Computed values

Crystal	Symmetry	Case	Theory	Remark	Calculated bandgap energy [eV]	experimental value
tetragonal barium titanate	-	-	GW (G0W0@LDA)	-	3.4	band gap 3.3 eV
orthorhombic Ge2 Hf1 Si2 Ti3	Pmmm, no. 47	-	DFT (LDA)	-	0.0	-
KMgP	P4/nmm	-1.5% biaxial strain in the (110) plane	HSE06@PBE	-	2.7	-
Sr3Fe2O5Br2	I4/mmm	-	r²SCAN+rVV10	not the ground state	0.0	-
tetragonal ordered CdS₀.₅Se₀.₅	P4̄m2, no. 115	-	PBE0@PBE	-	2.4	-
trigonal Fe2 In1 Rh3	P3̄m1, no. 164	biaxially strained by +1% in the (112̄0) plane	DFT (r2SCAN)	-	0.0	-
CsNbS3	Pm-3m	-	HSEsol	-	0.0	-
monoclinic Li2 Nb1 O6 Ta1	C2, no. 5	-	PBE0@PBE	-	6.5	-
SrTiO3	P63/mmc	+2% uniaxial strain along [1-100], other dimensions held	hybrid DFT (HSE06)	-	3.3	unstrained SrTiO3 (Pm-3m): band gap 3.2 eV (298 K)
tetragonal Hf1 O8 Si2 Sn1	I4̄m2, no. 119	-	DFT (PBEsol)	-	2.9	-
iron(II) iodide	-	2D slab, in-plane strain: +2.4%, biaxial	DFT (r2SCAN)	-	0.0	-
tetragonal lead hafnate	I4/mcm, no. 140	-	DFT (LDA)	-	2.2	PbHfO3 (perovskite, Pbam): band gap 3.4 eV (optical measurement)